First-principles data

AlGa$_{2}$PAs$_{2}$ in Pm, #6 by GFN1-xTB (tight binding) → Hill shear modulus 31.47 GPa, VRH Young's modulus 79.81 GPa
Al$_{2}$IrMg in Fm-3m, #225 by PBE → cell parameter a 6.213 Å
Mo$_{2}$SSe$_{2}$Te in P3m1, #156, Sb incorporated on the Se sublattice (site 1 of 2), 1/8 substitution by r²SCAN+D3(BJ) → cell parameter a 3.346 Å, c 13.00 Å, average bond length at the dopant site (3 nearest neighbors) 2.735 Å, per-atom volume change ΔV/V$_{0}$ 0.594 %
InGa3Se3S in P3m1, Hg substituting for In, 1 in 4 by PET-OMAD-S+D3(BJ) (machine-learned potential) → substitution energy E$_{sub}$ 0.92 eV
tetragonal tin(II) oxide, 2D sheet, thickness of 3 layers by LDA → IP 4.57 eV; vs lab value: SnO (P4/nmm): ionisation energy = 4.65 eV (film, p-type, measured in air, photoelectron spectroscopy in air)
TaNbMoP3 in P3m1, neutral P interstitial, under +1% of biaxial strain in the (0001) plane, 24-atom cell by PBEsol → electronic DOS in a window of about ±0.4 eV centered on the Fermi energy 0.444 states/eV per atom
SnGe$_{5}$ in Imm2, #44, As incorporated on the Ge sublattice (next to 2 Ge and 2 Sn), biaxially strained by +1.6% in the (100) plane ({110} in cubic notation), 4% replaced by arsenic by PBEsol → cell parameter a 4.098 Å, lattice parameter b 12.55 Å, c 5.927 Å, average bond length at the dopant site (4 nearest neighbors) 2.603 Å, per-atom volume change ΔV/V$_{0}$ 0.383 %
Ag$_{3}$O$_{4}$ (trisilver tetroxide) in P2$_{1}$/c, #14, (010) slab, 4.6 Å slab by CHGNet 0.3.0 (machine-learned potential) → surface energy per unit area 0.60 J/m2
Sn$_{4}$S$_{4}$Se$_{3}$Te in P3m1, #156, neutral Sn on the S site (site 3 of 4), 36-atom supercell by LDA → electronic DOS in a window of about ±0.4 eV centered on the Fermi energy 0.297 states/eV per atom
IrMn$_{3}$ in P6$_{3}$/mmc, #194, (10-10) slab, 8.8 Å slab by LDA (remark: doubtful: it includes the strain energy of another functional's geometry) → surface energy per unit area 3.33 J/m2
double perovskite ReLiBa$_{2}$O$_{6}$ in Fm-3m, #225 by PBE → CBM effective mass 1.01 m₀
TiZr$_{3}$Hf$_{4}$S$_{16}$ in P-3m1, #164 by B3LYP (remark: doubtful: it includes the strain energy of another functional's geometry) → energy of mixing ΔE$_{mix}$ (reference states: HfZrS$_{4}$ and HfTiS$_{4}$, both in space group P-3m1) 1.916 meV/atom
ordered Hf$_{0.5}$Zr$_{0.5}$N in P-3m1, #164 by rSCAN (remark: doubtful: it includes the strain energy of another functional's geometry) → ΔH$_{f}$ -2.01 eV/atom
BaTiO$_{3}$ (barium metatitanate) in Amm2, #38, neutral O vacancy (next to 1 Ti), 30-atom supercell by PBE → maximum atomic displacement in the host lattice 0.333 Å
AgO4I in I-42m, (100) surface, 5.2 Å film by HSE06 → CBM depth below vacuum 5.56 eV
NbSe$_{2}$ (niobium(IV) selenide) in P6$_{3}$/mmc, #194, 2D sheet, thickness of 5 layers by PBE+D3(BJ) → workfunction 5.60 eV; vs lab value: NbSe2 (P63/mmc): work function = 5.9 eV